With DFT (PBE), we obtain for CsSn2As2 [R-3m] a magnetic moment per atom of 0.00 μB/atom.
With DFT (r2SCAN), we obtain for lithium borofluoride [C222_1] a magnetic moment per atom of 0.00 μB/atom.
With DFT (r2SCAN), we obtain for Na2Sr2Ti4VSi2O16(PO4) [C2] (remark: without LO-TO splitting) a highest phonon wavenumber at q = 0 (without LO–TO splitting) of 1052 cm^-1.
With optB86b-vdW, we obtain for AuSiP [P-6m2] a D_calc of 6.98 g/cm^3.
Calculations on Ni3Cd2S2 [R-3m] with DFT (PBEsol) yield a square-wire resistivity ρ (w = 8 nm, T = 300 K) of 26.7 μΩ·cm.
With r²SCAN+D4, we obtain for HfNI [Pmmn] (orbitals: Hf I N) a calculated difference between the minimum direct gap and the fundamental band gap of the freestanding monolayer of 0.00 eV, a monolayer ionization potential of 6.06 eV, a work function difference ΔΦ between the two faces of a free-standing layer of 0.00 eV, a calculated Eg(monolayer) − Eg(bulk) of 0.08 eV and a net sheet magnetisation of a free-standing layer of 0 μB per nm².
With r²SCAN+rVV10, we obtain for sodium beryllium borate fluoride [Cc] an atomic volume of 13.0 Å³ per atom. Experimentally, NaBe2(BO3)F2 (C2) has a volume of 10.66 Å³/atom (diffraction).
Calculations on cesium bismuth double molybdate [P-3m1] with DFT (r2SCAN) yield an atomic volume of 22.0 Å³ per atom.
Calculations on KNi2Se3 [R-3m] with DFT (r2SCAN) (remark: without LO-TO splitting) yield a highest phonon wavenumber at q = 0 (without LO–TO splitting) of 294 cm^-1.
Calculations on RuSbAs [Pmn2_1] (temperature: 300) with Boltzmann equation in PET-OMAD, on a structure that the potential relaxed and DFT didn't yield a relative coherence contribution to the lattice thermal conductivity at 300 K (BTE, machine-learned potential) of 0.0 %, a fraction of the scattering of heat-carrying phonons arising from four-phonon (4ph) processes at 300 K in a Boltzmann transport calculation with a machine learning interatomic potential (MLIP) of 6 % and a mean free path above which phonons carry half of the heat at 300 K (Boltzmann transport, machine-learned potential) of 52.5 nm.
With a learned potential, quasi-harmonic to first order, on a structure that the potential relaxed and DFT didn't, we obtain for beta-Li2TiO3 [C2/c] a direction-averaged linear CTE at 300 K (MLIP) of 21.1 ×10⁻⁶ K⁻¹, a thermodynamic Grüneisen parameter at 300 K computed with a machine-learned interatomic potential of 2.03 and a MLIP-predicted isochoric thermal pressure coefficient at 300 K of 7.10 MPa/K. Experiment gives Li2TiO3 (alloy, Fm-3m) a linear thermal expansion coefficient of 21.7 10⁻⁶/K (300 to 1000 K, linear fit of cell volume against temperature).
Calculations on KB5C [Pm] with DFT (r2SCAN) yield a D_calc of 2.50 g/cm^3, an energy relative to competing phases of 10 meV per atom and a cohesive energy per atom of 5.82 eV per atom.